DFT results

MnFeNbO6 (R3), element: Li by the filling of voids (a learned potential's choice of filling) → inserted Li per f.u. 1
Mn2CrRuO6 (R3) by r2SCAN+U → volume 11 Å³ per atom
Zn3SnO2N2 (Pm) by r²SCAN → magnetic moment 0.0 μB/atom
tetragonal Au₂ICl (I4₁md) by rev-vdW-DF2 → magnetic moment 0.0 μB/atom
Ca2Pd4InGe (Pmn21) by r²SCAN → formation enthalpy -0.7 eV per atom
CaMnSi2O6 (C2) by r²SCAN → volume 12 Å³ per atom; vs experiment: CaMnSi2O6 (C2/c): volume 11.48 Å³/atom (diffraction)
orthorhombic vanadyl molybdate (Ama2) by r²SCAN → formation enthalpy -2.3 eV per atom
monoclinic Na₃LuI₆ (C2) by r2SCAN+rVV10 → formation enthalpy -1.5 eV per atom
rhombohedral RbEu(CO₃)₂ (R3̄) by GGA-PBEsol → ΔE(f → empty bands) in the Hubbard-I limit 8.6 eV
tetragonal BaLaMnO₄ (I4mm), double counting: following, kelvin: 600 by PBEsol+DMFT at 600 K → magnetic-ion character at the poorer band edge in DMFT, set to 0 if gapless or if a wide band determines the gap 56 %
tetragonal B₂CN (P4̄m2) by r²SCAN → theoretical band gap E_g 0.0 eV
rhombohedral Na₂RuTaO₆ (R3̄) by r²SCAN → maximum magnetic moment on an individual atom 1.40 μ_B, magnetisation μ_0M 0.00 T
PbCl2-type zirconium diantimonide by r²SCAN → ρ_calc 7.63 g cm⁻³, decomposition energy (negative if stable) 7 meV per atom, cohesive energy E_c 4.22 eV per atom, density of states at the Fermi energy 0.18 per eV per atom
monoclinic Li₂TcI₆ (C2/m) by r2SCAN+rVV10 → maximum magnetic moment on an individual atom 2.33 μ_B, magnetisation μ_0M 0.00 T, energy of the lowest non-ferromagnetic order relative to the ferromagnetic state -11 meV per magnetic atom
monoclinic KFeTe₂ (C2/m) by r²SCAN → energy of the lowest non-ferromagnetic order relative to the ferromagnetic state -361 meV per magnetic atom
hexagonal Pt₃B (P6₃/mcm) by r²SCAN → theoretical band gap E_g 0.0 eV